Simulation summary

Mg3PCl3 [Pm] by PBEsol -> volume per atom 27.1 Å³ per atom
TaV3C4 [Pm-3m] by PET-OMAD-S (machine-learned potential) -> lowest optical-branch frequency at the BZ center (negative for an imaginary mode) 154.2 cm⁻¹
AgZnAsSe4 [I-4] by r2SCAN -> volume per atom 24.8 Å³ per atom
SrZnC2O6 [R-3] by BEEF-vdW -> ΔHf -1.91 eV per atom
V3WSi2C2 [P3m1], on the lattice of V3WAl2C2 by r2SCAN+SOC -> density of states within about 0.2 eV of the Fermi energy 0.791 states/eV per atom
YIn2Ga2 [I4/mmm] by PBEsol -> mass density 6.543 g/cm³, mean NN distance 2.840 angstrom, lattice constant a 4.761 angstrom, unit-cell edge length c 10.26 angstrom, ⟨d⟩ from the In site to its 5 NNs 2.677 angstrom
CsPbIrH6 [P3m1] by mBJ -> theoretical smallest valence-to-conduction band gap at the same k-point 2.771 eV
BiIn3S2Te4 [R3m], on the lattice of BiSc3S2Te4 by HSE06+D3(BJ) -> density of states within about 0.2 eV of the Fermi energy 0.116 states/eV per atom
CsTlSiCl5Br [Imm2], on the lattice of CsTlGeCl5Br by r2SCAN (remark: without LO-TO splitting) -> highest-frequency Γ mode without LO–TO splitting 402 cm⁻¹
Ag5Pt [Pmmm] by EAM (force field) -> bulk modulus B0 116 GPa
chalcopyrite CuAlS2, at 2 GPa by PBEsol -> lowest optical-branch frequency at the BZ center (negative for an imaginary mode) 77.37 cm⁻¹, direction-averaged lattice contribution to the thermal conductivity at room temperature 8.512 W/(m·K), κL perpendicular to c at room temperature 8.523 W/(m·K), c-axis lattice thermal conductivity at room temperature 8.491 W/(m·K), directionally averaged lattice thermal conductivity at room temperature without isotope scattering 8.553 W/(m·K)
FrTl2NbS4 [I-42m] by rev-vdW-DF2 -> hole effective mass mh* harmonically averaged over directions 0.714 m₀
TiAu4 [I4/m], +1.5% uniaxial strain along [100] by r2SCAN+SOC -> density of states within about 0.2 eV of the Fermi energy 0.596 states/eV per atom
LiAgSe [F-43m] by PBEsol (remark: without LO-TO splitting) -> highest-frequency Γ mode without LO–TO splitting 237 cm⁻¹
GaAlSSe2 [Cc] by HSE06 -> theoretical VBM–CBM gap 3.23 eV
Y2NBi [P4/nmm] by PBEsol -> density of states within about 0.2 eV of the Fermi energy 0.111 states/eV per atom, GH 33.03 GPa, aggregate Young's modulus Y (VRH) 86.67 GPa, C11 129.5 GPa, C12 105.7 GPa, C13 25.17 GPa
Rb2PdF6 [P-3m1] by r2SCAN+D3(BJ) -> lowest optical-branch frequency at the BZ center (negative for an imaginary mode) 79.45 cm⁻¹, average high-frequency dielectric constant 2.487, isotropically averaged refractive index n(λ → ∞) 1.577, optical anisotropy Δn (ne − no) -0.041
ordered Rb0.5K0.5Sr0.75Ca0.25Sb [Fmm2] by r2SCAN+D3(BJ) -> volume per atom 42.9 Å³ per atom
Ag2LaAs2 [P-3m1] by r2SCAN+SOC -> density of states within about 0.2 eV of the Fermi energy 0.584 states/eV per atom
LiCuO [I4/mmm] by r2SCAN -> lowest optical-branch frequency at the BZ center (negative for an imaginary mode) 97.63 cm⁻¹, direction-averaged lattice contribution to the thermal conductivity at room temperature 7.797 W/(m·K), κL perpendicular to c at room temperature 8.400 W/(m·K), c-axis lattice thermal conductivity at room temperature 6.591 W/(m·K), directionally averaged lattice thermal conductivity at room temperature without isotope scattering 7.914 W/(m·K)
ordered In0.25Ga0.75P0.75As0.25 [Amm2] by GFN1-xTB (tight binding) -> volume per atom 23.4 Å³ per atom
Ti3Pd [I4/mmm] by r2SCAN -> mass density 6.410 g/cm³, mean NN distance 2.695 angstrom, lattice constant a 3.811 angstrom, unit-cell edge length c 8.919 angstrom, ⟨d⟩ from the Pd site to its 12 NNs 2.854 angstrom
KZrF5 [Immm] by LDA -> volume per atom 18.8 Å³ per atom; vs lab value: KZrF5 (P-1): volume = 13.64 Å³/atom (293 K, diffraction)
Ga4AlPAs4 [R3m], -1.5% biaxial strain in the (0001) plane by PBEsol -> lowest optical-branch frequency at the BZ center (negative for an imaginary mode) 44.48 cm⁻¹
MgCd2F6 [P-31m] by r2SCAN (remark: without LO-TO splitting) -> highest-frequency Γ mode without LO–TO splitting 461 cm⁻¹
Li2HgSiS2Se2 [C2] by PBEsol -> hole effective mass mh* harmonically averaged over directions 1.288 m₀, GH 16.37 GPa, aggregate Young's modulus Y (VRH) 43.32 GPa, Poisson's ratio (Voigt–Reuss–Hill average) 0.323, polycrystalline longitudinal sound velocity 3.762 km s⁻¹
La2AuSi [Pmmm] by r2SCAN -> mass density 7.999 g/cm³, mean NN distance 3.215 angstrom, lattice constant a 3.548 angstrom, lattice parameter b 3.920 angstrom, unit-cell edge length c 7.505 angstrom, ⟨d⟩ from the Au site to its 14 NNs 3.487 angstrom
MoRuIrO6 [P3m1], -1% biaxial strain in the (0001) plane by PBEsol (remark: without LO-TO splitting) -> highest-frequency Γ mode without LO–TO splitting 597 cm⁻¹
Zn3Al [I4/mmm] by TM -> density of states within about 0.2 eV of the Fermi energy 0.304 states/eV per atom, mean Fermi velocity ⟨vF⟩ 13.69 10⁵ m/s
Hf3VP4 [P3m1] by r2SCAN+rVV10 -> ΔHf -1.28 eV per atom
WCo3Al2 [P4/mmm], +1.5% biaxial strain in the (001) plane by r2SCAN -> lattice constant a 2.781 angstrom, unit-cell edge length c 9.255 angstrom, mass density 9.615 g/cm³, mean NN distance 2.470 angstrom, minimum distance from Co to its nearest neighbors 2.438 angstrom, distance from cobalt to the furthest atom in its first coordination sphere 2.887 angstrom
MnNi2Al3 [P4/mmm] by SOGGA -> ΔHf -0.53 eV per atom